Computed values

Within r²SCAN, Ag2Cd(CN)4 (C2/m) is found to have a calculated density of 3.57 g/cc, an energy relative to competing phases of 415 meV atom⁻¹ and a cohesive energy per atom of 4.74 eV/atom.
Within r2SCAN+U, RbCrZrF7 (Amm2) is found to have an E_form of -3.46 eV/atom.
Within an optimally tuned hybrid (PBE-based), orthorhombic lanthanum metaphosphate (C222₁) is found to have a short-range HFX fraction α_SR (tuned) of 37.2 % and a spread of the Wannier function used for tuning of 1.00 Å².
orthorhombic MnWF₅ (Amm2) was studied in r2SCAN+U, where its calculated density equals 4.77 g/cc.
Within r²SCAN, LiNiO2 (Cc) is found to have an E_form of -1.52 eV/atom. When LiNiO2 (R-3m) is measured, the formation enthalpy is -593.2 kJ/mol, or -1.537 eV/atom (powder, 298 K, high-temperature oxide melt drop solution calorimetry).
orthorhombic chromium disilicide (Cccm) (nonmagnetic calculation) was studied in r²SCAN, where its calculated density equals 5.17 g/cc and its cohesive energy per atom equals 4.52 eV/atom. As measured, CrSi2 (hexagonal, P6222) has a density of 4.98 g/cm³.
Within HSE, tetragonal Cs₃P₇ (P4₁) is found to have a calculated minimum direct band gap of 3.16 eV, a calculated density of 2.85 g/cc and an energy relative to competing phases of -49 meV atom⁻¹.
ScZr7Co16In8 (Fm-3m) was studied in r²SCAN, where its calculated E_gap equals 0.00 eV.